{"compound": "tetragonal WO3", "space_group": "P4/ncc", "system": "Nb substituting for W, 1 in 8", "method": "GGA-PBEsol", "a [angstrom]": 5.339, "c-axis length [angstrom]": 7.882, "average nearest-neighbor distance at the 5-coordinate dopant site [angstrom]": 1.923, "per-atom volume change ΔV/V_0 [%]": 3.608}
{"compound": "SnGeS2Se2", "space_group": "Pm", "method": "PBE+D3(BJ)", "a [angstrom]": 5.868, "lattice parameter b [angstrom]": 3.635, "c-axis length [angstrom]": 6.309, "ρ [g/cm^3]": 5.102, "mean NN distance [angstrom]": 2.528, "β (conventional cell) [deg]": 90.10}
{"compound": "TiTaAl2", "space_group": "Pmmm", "system": "Hf_Ta center, 1 in every 8 substituted", "method": "GGA-PBEsol", "a [angstrom]": 2.822, "lattice parameter b [angstrom]": 4.073, "c-axis length [angstrom]": 5.623, "average nearest-neighbor distance at the 12-coordinate dopant site [angstrom]": 2.870, "per-atom volume change ΔV/V_0 [%]": 0.765}
{"compound": "GaSc2N3", "space_group": "P-3m1", "system": "Cd_Ga center, 1 in every 4 substituted", "method": "GGA-PBE", "a [angstrom]": 3.197, "c-axis length [angstrom]": 7.647, "average nearest-neighbor distance at the 6-coordinate dopant site [angstrom]": 2.320, "per-atom volume change ΔV/V_0 [%]": 3.054}
{"compound": "WMoSe4", "space_group": "P-6m2", "system": "+2.4% biaxial strain in the (0001) plane", "method": "rev-vdW-DF2", "a [angstrom]": 3.358, "c-axis length [angstrom]": 12.96}
{"compound": "O3-NaTiO2", "space_group": "R-3m", "system": "Hf substituting for Ti, 14.3% Hf", "method": "GGA-PBE", "a [angstrom]": 3.028, "c-axis length [angstrom]": 16.69, "average nearest-neighbor distance at the 6-coordinate dopant site [angstrom]": 2.098, "per-atom volume change ΔV/V_0 [%]": 2.581}
{"compound": "InGa5N6", "space_group": "P3m1", "system": "O substituting for N (site 1 of 6), 1 in 18", "method": "GGA-PBE", "a [angstrom]": 3.282, "c-axis length [angstrom]": 16.18, "average nearest-neighbor distance at the 4-coordinate dopant site [angstrom]": 2.076, "per-atom volume change ΔV/V_0 [%]": 1.132}
{"compound": "Li3GaAl2O6", "space_group": "C2/m", "system": "Hg_Al center, 1 in every 6 substituted", "method": "GGA-PBEsol", "a [angstrom]": 9.732, "lattice parameter b [angstrom]": 2.882, "c-axis length [angstrom]": 8.395, "average nearest-neighbor distance at the 6-coordinate dopant site [angstrom]": 2.202, "per-atom volume change ΔV/V_0 [%]": 5.527}
{"compound": "TaWS4", "space_group": "P-6m2", "system": "I_S center (next to 3 Ta), 1 in every 16 substituted", "method": "rev-vdW-DF2", "a [angstrom]": 3.264, "c-axis length [angstrom]": 12.64, "average nearest-neighbor distance at the 3-coordinate dopant site [angstrom]": 2.835, "per-atom volume change ΔV/V_0 [%]": 3.828}
{"compound": "CaMgF4", "space_group": "P4/mmm", "method": "GGA-PBE", "a [angstrom]": 3.707, "c-axis length [angstrom]": 5.318}
{"compound": "SnSiC2", "space_group": "P3m1", "system": "Ga_Si center (site 4 of 4), doped with 25% gallium", "method": "GGA-PBE", "a [angstrom]": 3.370, "c-axis length [angstrom]": 22.37, "average nearest-neighbor distance at the 4-coordinate dopant site [angstrom]": 2.081, "per-atom volume change ΔV/V_0 [%]": 2.834}
{"compound": "In3GaP4", "space_group": "P-43m", "system": "Pb_Ga center, 1 in every 4 substituted", "method": "r²SCAN", "a [angstrom]": 5.847, "average nearest-neighbor distance at the 4-coordinate dopant site [angstrom]": 2.714, "per-atom volume change ΔV/V_0 [%]": 2.981}
{"compound": "LaMn2Ge2", "space_group": "I4/mmm", "system": "As_Ge center, 1 in every 10 substituted", "method": "GGA-PBEsol", "a [angstrom]": 3.991, "c-axis length [angstrom]": 10.94, "average nearest-neighbor distance at the 4-coordinate dopant site [angstrom]": 2.387, "per-atom volume change ΔV/V_0 [%]": -0.269}
{"compound": "Hf2TiVO8", "space_group": "Cmm2", "method": "GGA-PBEsol", "a [angstrom]": 6.617, "lattice parameter b [angstrom]": 6.635, "c-axis length [angstrom]": 6.109}
{"compound": "MgAg", "space_group": "R-3m", "method": "DFT-LDA", "a [angstrom]": 2.982, "c-axis length [angstrom]": 13.54, "ρ [g/cm^3]": 6.315, "mean NN distance [angstrom]": 2.839, "minimum interatomic distance [angstrom]": 2.839, "lab value": "MgAg (beta', Pm-3m): density 6.013 g/cm³ (single crystal, 350 K)"}
{"compound": "ScCl3", "space_group": "R-3", "system": "under +1.5% of biaxial strain in the (0001) plane", "method": "PBE+D3(BJ)", "a [angstrom]": 6.447, "c-axis length [angstrom]": 17.62, "lab value": "unstrained ScCl3 (BiI3 type, R-3): a = 6.384, c = 17.78 Å"}
{"compound": "icosahedral boron arsenide (B6As)", "method": "GGA-PBEsol", "a [angstrom]": 6.126, "c-axis length [angstrom]": 11.84, "ρ [g/cm^3]": 3.620, "mean NN distance [angstrom]": 1.781, "minimum interatomic distance [angstrom]": 1.725, "lab value": "a = 6.135, c = 11.894 Å (rhombohedral, alpha-boron related, hexagonal setting, powder X-ray diffraction), density 3.58 g/cm³ (rhombohedral)"}
{"compound": "InBiPCl", "space_group": "R3m", "method": "PBE+D3(BJ)", "a [angstrom]": 4.068, "c-axis length [angstrom]": 22.36, "ρ [g/cm^3]": 6.067, "mean NN distance [angstrom]": 2.866, "average interlayer spacing [angstrom]": 7.452}
{"compound": "YScSi2O7", "space_group": "C2", "system": "Al_Si center, 1 in every 6 substituted", "method": "r²SCAN", "a [angstrom]": 6.660, "lattice parameter b [angstrom]": 8.793, "c-axis length [angstrom]": 4.741, "average nearest-neighbor distance at the 4-coordinate dopant site [angstrom]": 1.746, "per-atom volume change ΔV/V_0 [%]": 1.658}
{"compound": "SnGeSTe", "space_group": "R3m", "system": "Al_Sn center, 1 in every 7 substituted", "method": "GGA-PBE", "a [angstrom]": 4.153, "c-axis length [angstrom]": 21.29, "average nearest-neighbor distance at the 3-coordinate dopant site [angstrom]": 2.375, "per-atom volume change ΔV/V_0 [%]": -1.702}
{"compound": "Bi2Te3", "space_group": "R-3m", "method": "PBE+D3(BJ)", "a [angstrom]": 4.387, "c-axis length [angstrom]": 30.20, "ρ [g/cm^3]": 7.923, "mean NN distance [angstrom]": 3.104, "average interlayer spacing [angstrom]": 10.07, "lab value": "a = 4.394, c = 30.547 Å (powder XRD), density 7.73 g/cm³ (tetradymite)"}
{"compound": "MoPBr", "space_group": "P63mc", "method": "PBE+D3(BJ)", "a [angstrom]": 3.208, "c-axis length [angstrom]": 12.30, "ρ [g/cm^3]": 6.265, "mean NN distance [angstrom]": 2.488, "average interlayer spacing [angstrom]": 6.150}
{"compound": "Fe2Ni", "space_group": "C2/m", "method": "GGA-PBEsol", "a [angstrom]": 12.93, "lattice parameter b [angstrom]": 2.447, "c-axis length [angstrom]": 4.339, "ρ [g/cm^3]": 8.688, "mean NN distance [angstrom]": 2.447, "β (conventional cell) [deg]": 108.4}
{"compound": "Al3PAs2", "space_group": "Imm2", "method": "GGA-PBE", "a [angstrom]": 3.997, "lattice parameter b [angstrom]": 11.99, "c-axis length [angstrom]": 5.653}